First-principles data

[DFT (PBEsol)] zinc blende SnC: volume per atom = 15.9 Å3/atom
[DFT (PBEsol)] NiCu2Al (R-3m): volume per atom = 11.9 Å3/atom
[PET-MAD-S 1.6 (machine-learned potential)] HgCd2STe2 (#156): volume per atom = 31.9 Å3/atom
[DFT (PBE)] In4N3Sb (#156): volume per atom = 20.4 Å3/atom
[DFT (PBE)] LuKS2 (#166), external pressure of 0.5 GPa: volume per atom = 24.9 Å3/atom [experimental value: LuKS2 (R-3m) at ambient pressure: volume = 24.61 Å³/atom (301 K, diffraction)]
[DFT (r2SCAN)] Pb2ZrSnO6 (I4mm): volume per atom = 14.1 Å3/atom
[MACE-MPA-0 (machine-learned potential)] V2Hf3N5 (#71): volume per atom = 10.8 Å3/atom
[PET-OMAD-S (machine-learned potential)] GeSi2O6 (#5), uniaxial strain ∥ [001]: +2.4%: volume per atom = 13.3 Å3/atom
[revTPSS] HfC (#194): volume per atom = 14.6 Å3/atom
[PET-OMAD-S (machine-learned potential)] LiC (#71): volume per atom = 11.4 Å3/atom [experimental value: volume = 11.99 Å³/atom (diffraction)]
[DFT (PBE)] Ni2Nb3TaC (#227): volume per atom = 14.4 Å3/atom
[DFT (PBEsol)] MoBaSb2 (#139): volume per atom = 27.9 Å3/atom
[GFN1-xTB (tight binding)] Ge3Si2C (#156), +2% equibiaxial strain in (11-20): volume per atom = 20.1 Å3/atom
[DFT (PBEsol)] Al3GaO6 (#8): volume per atom = 9.8 Å3/atom
[PET-MAD-S 1.6 (machine-learned potential)] 24R-SiC: volume per atom = 10.4 Å3/atom [experimental value: volume = 10.37 Å³/atom (24-layer polytype, diffraction)]
[PET-OMat-S (machine-learned potential)] HfSiO4 (#123): volume per atom = 9.6 Å3/atom [experimental value: HfSiO4 (I41/amd): volume = 10.73 Å³/atom (diffraction)]